* CaIn2O4 in Cmcm: hybrid DFT (HSE06) calculated band gap 3.18 eV [lab value: CaIn2O4 (orthorhombic, Pnma): band gap 3.88 eV (powder, diffuse reflectance)]
* NaLiSnO3 in C2: DFT (LDA) calculated band gap 2.09 eV
* ZrTaV2Ge2 in P4mm: r2SCAN-L calculated band gap 0.00 eV
* GaAl2As3 in I-4m2, at 1 gigapascals: hybrid DFT (HSE06) calculated band gap 2.08 eV
* ZrTiSe4 in P2/m, +1.5% biaxial strain in the (100) plane: HSE06+D3(BJ) (remark: doubtful) calculated band gap 0.22 eV
* MgZn2P2 in P-3m1: hybrid DFT (HSE06) calculated band gap 1.24 eV
* Ga5P3As2 in Imm2, on the lattice of Al5P3As2: M06-HF calculated band gap 5.85 eV [lab value: unstrained GaAs0.4P0.6 (alloy, F-43m): band gap 2.1 eV (300 K)]
* MnAl2 in P4/mmm: hybrid DFT (HSE06) calculated band gap 0.00 eV
* Ga2STe2 in Imm2, at 4 GPa: DFT (r2SCAN) calculated band gap 1.45 eV
* chalcostibite CuSbS2 in Pnma, +1% uniaxial strain along [001]: r2SCAN+rVV10 calculated band gap 1.02 eV [lab value: CuSbS2 (Pnma): optical gap 1.4 eV (taken as an indirect edge, at an unstated temperature, by diffuse reflectance, on a powder)]
* Y5AlN6 in Cmmm: mTASK calculated band gap 1.46 eV
* VO in P4/nmm: MN12-SX calculated band gap 0.00 eV